Simulation summary

At the r2SCAN level, skutterudite PrFe4As12 (remark: 4f moments left out; the magnetic order is undecided) shows a highest magnetic moment on any atom of 0.38 Bohr magnetons, a net magnetization of 0.04 T, an abs(P(E_F)) of 96 % and a FM stabilisation energy against the most favourable competing order of 1 meV per magnetic atom. Measurements on it find an ordered moment of 1.59 μB (filled skutterudite, for Pr, 2 K, in 0.5 T along [001]) and a saturation moment per atom of 0.1176 μB (filled skutterudite, LaFe4P12 type, single crystal, 0 K, magnetisation).
At the r2SCAN level, PbBi7V8O32 (P1) shows a formation energy per atom of -2.1 eV/atom.
According to r2SCAN, Zr8C4N4H (Imm2) (no spin) has a mass per unit volume of 6.81 g cm⁻³, an atomization energy per atom of 7.07 eV/atom and a density of states at the Fermi level of 0.246 per eV per atom.
At the HSE06+D3 level, Ti13P2S27 (P1) shows a mass per unit volume of 3.43 g cm⁻³ and a formation energy ΔE_cp relative to the most competing phases of 55 meV per atom.
At the r2SCAN+rVV10 level, FeSb2Se4 (C2/m) shows a bulk modulus K of 31 GPa.
According to r2SCAN, CaCo2Si2 (Pnma) has a bulk modulus K of 103 GPa.
At the r2SCAN level, Y2CoOs3Si4 (C222) shows a bulk modulus K of 170 GPa.
According to HSE06, Ba3BiAs3 (P213) has a calculated energy gap of 1.5 eV.
At the r2SCAN level, the (001) face of Pt7Si2Bi (I4/mmm) shows a surface formation energy of 1.0 J/m².
At the r2SCAN level, SrFe2As2 (I4/mmm) shows a volume per atom of 20 A^3/atom. When it is measured, the volume is 19.04 Å³/atom (diffraction).
At the r2SCAN level, the (001) face of Sc4O5 (I4/m) shows a surface formation energy of 1.1 J/m².
According to r2SCAN+rVV10, GeSe (Pnma) has a formation energy per atom of -0.2 eV/atom.
According to r2SCAN, SrRu2Si2 (I4/mmm) has a bulk modulus K of 79 GPa.
At the r2SCAN level, RbK3PO3N (P213) shows a bulk modulus K of 30 GPa.
At the DD-r2SCANH level, SiN (Pnnm) shows a calculated energy gap of 3.3 eV.
At the the study of adsorption in HSE06 (starting from r2SCAN's structures) level, the (001) surface of Cu2Zn3SiS6 (C2) (slab: large) shows an adsorption energy E_ads of CO calculated with the HSE06 hybrid functional of -0.62 eV.